ScCuZn (Cmcm) by PET-OMat-S (machine-learned potential) → bulk modulus 89 GPa
Al<sub>3</sub>CuNiCo (Cmcm) by DFT-PBEsol → lowest optical phonon at the zone centre (negative if imaginary) -66.76 cm⁻¹
SnZnO<sub>2</sub> (P4mm) by r2SCAN+D3(BJ) → mean electron effective mass 0.51 m_e
AlB<sub>2</sub>N<sub>3</sub> (P6<sub>3</sub>/mmc), pressure: 3 GPa by PBEsol+D3(BJ) → theoretical smallest direct gap 1.987 eV
VNb<sub>4</sub>Ta<sub>3</sub>C<sub>4</sub> (P3m1) by DFT-PBEsol → volume 13.4 Å³/atom
ordered GeS<sub>0.25</sub>Te<sub>0.75</sub> (Pm), (010) plane strained biaxially by +4.5% by DFT-HSE06 (remark: doubtful: the cells may differ in a second way, such as a distortion that only some of them made, so their differences needn't come from the stated change) → theoretical band gap 0.65 eV
WVO<sub>5</sub> (Pmn2<sub>1</sub>) by DFT-PBE → theoretical band gap 0.00 eV
ordered Mg<sub>0.5</sub>Cd<sub>0.5</sub>Se<sub>0.5</sub>Te<sub>0.5</sub> (Pmm2) by DFT (LDA) → hole mass (harmonic mean over directions) 0.266 m_e
ordered CuCl<sub>0.25</sub>I<sub>0.75</sub> (Cm), pressure: 2 GPa by GLLB-SC → mean electron effective mass 0.24 m_e
CdZnSSe (Pmm2) by GLLB-SC → mean electron effective mass 0.14 m_e
PdTh<sub>2</sub> (I4/mcm) by DFT-PBEsol (remark: without LO-TO splitting) → highest zone-center phonon frequency 149 cm-1
YSc2AlN4 (P4mm) by MACE-MPA-0 (machine-learned potential) (remark: without LO-TO splitting) → highest zone-center phonon frequency 658 cm-1
La3ReO8 (Cmcm), +1% uniaxial strain along [100] by DFT-PBEsol → theoretical band gap 1.81 eV
MgBrI (P3m1), +1.6% uniaxial strain along [11-20] by PET-MAD-S 1.6+D3(BJ) (machine-learned potential) (remark: without LO-TO splitting) → highest zone-center phonon frequency 277 cm-1
BiTaSe4 (P-6m2), -3% biaxial strain in the (0001) plane by PBE+D3(BJ) → density of states within about 0.2 eV of the Fermi level 0.786 states/eV per atom, energy relative to the unstrained cell 17.14 meV/atom, mean in-plane stress, positive in tension -3.814 GPa
γ-CuTi (P4/nmm) by DFT-PBE → volume 14.4 Å³/atom; vs measured: volume = 14.22 Å³/atom (diffraction)
Ge<sub>3</sub>HfO<sub>8</sub> (Immm), -1.5% uniaxial deformation along [010] by DFT-PBE → mean electron effective mass 0.24 m_e
RuH<sub>3</sub> (R-3c), pressure: 12 GPa by DFT-PBE → net magnetic moment 0.00 μB/atom
CuGdLaO<sub>4</sub> (Cmmm) by DFT-PBEsol → density of states within about 0.4 eV of the Fermi level 0.163 states/eV per atom, spin polarisation near the Fermi level 21.47 %, largest spin moment on one atom 6.774 μB, energy relative to the I4mm order 3.257 meV/atom
GaCoNd<sub>3</sub>S<sub>7</sub> (P6<sub>3</sub>) by DFT-PBE → formation energy -1.76 eV/atom
Si4GeSn3 (R3m), -1.6% biaxial strain in the (0001) plane by DFT-r2SCAN → density of states within about 0.2 eV of the Fermi level 0.177 states/eV per atom
Hf<sub>2</sub>CN (P4/mmm) by PET-OMat-S (machine-learned potential) → energy relative to the R-3m order 3.229 meV/atom
spinel ZnIn2O4 (Fd-3m), +2.4% uniaxial strain along [001], other dimensions held by WC → theoretical band gap 1.09 eV
lead monoselenide, 2D form, biaxial strain ε<sub>∥</sub> = +1.2% by HSE06@PBE → ionization energy 4.75 eV
Al<sub>3</sub>As<sub>2</sub>Sb (I-4m2), lattice parameters set to Ga<sub>3</sub>As<sub>2</sub>Sb values by PET-MAD-S 1.6 (machine-learned potential) → shear modulus (Hill average) 35.26 GPa, Young's modulus (Hill average) 89.28 GPa, elastic constant C11 116.0 GPa, elastic constant C12 26.63 GPa, elastic constant C13 48.23 GPa, elastic constant C33 94.62 GPa
AlTiO3 (P3m1, No. 156), pressurized to 4.5 GPa by DFT-HSE06 → theoretical band gap 0.00 eV
ZnMnW (Ama2) by PET-OMat-S (machine-learned potential) → volume 13.4 Å³/atom
elemental tin (Pm-3m) by DFT-PBE → volume 29.2 Å³/atom; vs measured: Sn (I41/amd): volume = 27.05 Å³/atom (diffraction)
Cu<sub>5</sub>Au<sub>3</sub>Sb<sub>8</sub> (P-3m1), (0001) plane strained biaxially by +1% by DFT-r2SCAN → density of states within about 0.4 eV of the Fermi level 0.419 states/eV per atom, energy relative to the unstrained cell 1.769 meV/atom, mean in-plane stress, positive in tension 1.397 GPa
ordered W<sub>0.5</sub>Mo<sub>0.5</sub>Se<sub>2</sub> (P-3m1), pressure: 6 GPa by rev-vdW-DF2 → volume 18.7 Å³/atom
ordered In<sub>0.5</sub>Ga<sub>0.5</sub>Te<sub>0.5</sub>Se<sub>0.5</sub> (P2/m), uniaxial [001] strain of +1.6%, laterally clamped by DFT-r2SCAN → density of states within about 0.4 eV of the Fermi level 0.344 states/eV per atom, energy relative to the unstrained cell 1.142 meV/atom, uniaxial stress, positive in tension 0.902 GPa
ordered Ge<sub>0.5</sub>Si<sub>2.5</sub>N<sub>4</sub> (Pm), +1% uniaxial deformation along [010] by DFT-PBEsol → mean electron effective mass 0.48 m_e